{"formula": "LuTeH", "sg": "P6̄m2, no. 187", "xc": "DFT (PBEsol)", "hole effective mass (harmonic mean over directions) [m₀]": 0.144, "modulus of rigidity (Hill average) [GPa]": 62.83, "Young's modulus (Voigt–Reuss–Hill average) [GPa]": 149.4, "C11 [GPa]": 151.7, "C12 [GPa]": 40.55}
{"formula": "ZrNb2Mo", "sg": "P4/mmm", "case": "(110) surface, 4.6 Å film", "xc": "r2SCAN+SOC", "surface energy per unit area [J/m^2]": 2.10}
{"formula": "Ni₂ZnSn₂Pb₂", "sg": "Cm, no. 8", "xc": "DFT (r2SCAN)", "V/N [Å3/atom]": 20.7}
{"formula": "vacancy-ordered double perovskite Rb2SnCl6", "sg": "Fm-3m", "case": "K substituting for Rb, 1 in 8", "xc": "HSE06@PBE", "theoretical largest gap near EF [eV]": 3.843, "theoretical ε(lowest unoccupied) − ε(highest occupied) [eV]": 3.843, "measured": "undoped Rb2SnCl6 (Fm-3m): optical gap = 4.42 eV (powder, diffuse reflectance)"}
{"formula": "Fe₄Zn₃(001)", "sg": "I4/mmm, no. 139", "case": "thickness t = 10.0 Å", "xc": "DFT (PBEsol)", "work function φ [eV]": 3.96}
{"formula": "RhPtGe₂(100)", "sg": "Pmn2₁, no. 31", "case": "thickness t = 9.1 Å", "xc": "mBEEF", "density of electronic states g(E) within roughly 0.2 eV on either side of the Fermi level [states/eV per atom]": 0.462}
{"formula": "YZr₄Ru₅", "sg": "P4/mmm, no. 123", "case": "Sc_Y center, substituted fraction x = 1/4", "xc": "DFT (PBEsol)", "substitution energy [eV]": -0.50}
{"formula": "MnCo4Ga3", "sg": "R-3m", "case": "neutral Co vacancy (8-fold site), 32-atom cell", "xc": "DFT (r2SCAN)", "average displacement of first-nearest-neighbor atoms away from the defect site [angstrom]": -0.057, "maximum host-atom displacement [angstrom]": 0.074}
{"formula": "InS (indium(II) sulfide)", "sg": "Pnnm, no. 58", "case": "Ge_In center, substituted fraction x = 1/16", "xc": "DFT (r2SCAN)", "cell length a [angstrom]": 4.629, "cell parameter along the b axis [angstrom]": 10.73, "c lattice constant [angstrom]": 3.942, "mean dopant-site bond length (CN = 4) [angstrom]": 2.528, "ΔV/V (per-atom volumes) [%]": -1.417}
{"formula": "NaAuPbTe₂", "sg": "P1̄, no. 2", "case": "Sr_Pb center, substituted fraction x = 1/6", "xc": "DFT (r2SCAN)", "cell length a [angstrom]": 4.990, "cell parameter along the b axis [angstrom]": 7.932, "c lattice constant [angstrom]": 8.383, "mean dopant-site bond length (CN = 6) [angstrom]": 3.354, "ΔV/V (per-atom volumes) [%]": 0.412}
{"formula": "Y₂Pd₆P₃", "sg": "P31m, no. 157", "case": "Pᵢ× center, simulation box of 33 atoms", "xc": "DFT (r2SCAN)", "density of electronic states g(E) within roughly 0.4 eV on either side of the Fermi level [states/eV per atom]": 0.390}
{"formula": "ordered Ta₀.₈Nb₀.₂(001)", "sg": "I4/m, no. 87", "case": "thickness t = 8.2 Å", "xc": "PET-OMat-S (machine-learned potential)", "surface energy per unit area [J/m^2]": 2.42}
{"formula": "Mg6CdZnO8", "sg": "C2/m", "case": "neutral O vacancy (site 3 of 4), 32-atom cell", "xc": "hybrid DFT (HSE06)", "theoretical largest gap near EF [eV]": 2.827, "theoretical ε(lowest unoccupied) − ε(highest occupied) [eV]": 2.827}
{"formula": "Hf₄NbMoC₄N₂", "sg": "C2, no. 5", "xc": "optB88-vdW", "density of electronic states g(E) within roughly 0.4 eV on either side of the Fermi level [states/eV per atom]": 0.365}
{"formula": "Ti₂NbIn", "sg": "Fm3̄m, no. 225", "case": "Mn_Ti center, substituted fraction x = 1/16", "xc": "DFT (r2SCAN)", "largest local magnetic moment (spin contribution) [Bohr magnetons]": 3.694}
{"formula": "Ti₂Mo₃S₁₀", "sg": "Cm, no. 8", "xc": "rVV10", "enthalpy of formation [eV per atom]": -1.08}
{"formula": "CaIrSn", "sg": "P31m, no. 157", "case": "Vac_Ir× center (next to 3 Ca and 6 Sn), simulation box of 27 atoms", "xc": "DFT (r2SCAN)", "average displacement of first-nearest-neighbor atoms away from the defect site [angstrom]": 0.026, "maximum host-atom displacement [angstrom]": 0.177}
{"formula": "Ru₂Cu₇Al₃", "sg": "P3m1, no. 156", "case": "Al_Ru× center (next to 4 Al, 9 Cu and 1 Ru), relative to the pure elements, supercell of 36 atoms", "xc": "DFT (r2SCAN)", "energy of formation [eV]": -1.18}
{"formula": "Hf₄FeSi", "sg": "P4/mcc, no. 124", "xc": "r2SCAN+rVV10", "theoretical E_gap [eV]": 0.00}
{"formula": "Ga4AlAsSb4", "sg": "Cm", "case": "neutral Ga vacancy (site 4 of 4), 30-atom cell, from the pure elements", "xc": "DFT (PBEsol)", "energy of formation [eV]": 2.07}
{"formula": "CsAlSe₂(001)", "sg": "C2/c, no. 15", "case": "thickness t = 5.5 Å", "xc": "rSCAN", "theoretical minimum direct energy gap [eV]": 3.022}
{"formula": "ScHf₂N₃", "sg": "P3̄m1, no. 164", "xc": "r2SCAN+SOC", "density of electronic states g(E) within roughly 0.2 eV on either side of the Fermi level [states/eV per atom]": 0.248}
{"formula": "Nb₂MoSi₂", "sg": "P4/mbm, no. 127", "case": "Cr_Mo center, substituted fraction x = 1/6", "xc": "SOGGA", "density of electronic states g(E) within roughly 0.4 eV on either side of the Fermi level [states/eV per atom]": 0.639, "spin polarization near the Fermi level [%]": 1.38, "largest local magnetic moment (spin contribution) [Bohr magnetons]": 1.423}
{"formula": "Hf₅Nb₃CN₇", "sg": "Pm, no. 6", "xc": "mTASK", "density of electronic states g(E) within roughly 0.4 eV on either side of the Fermi level [states/eV per atom]": 0.342}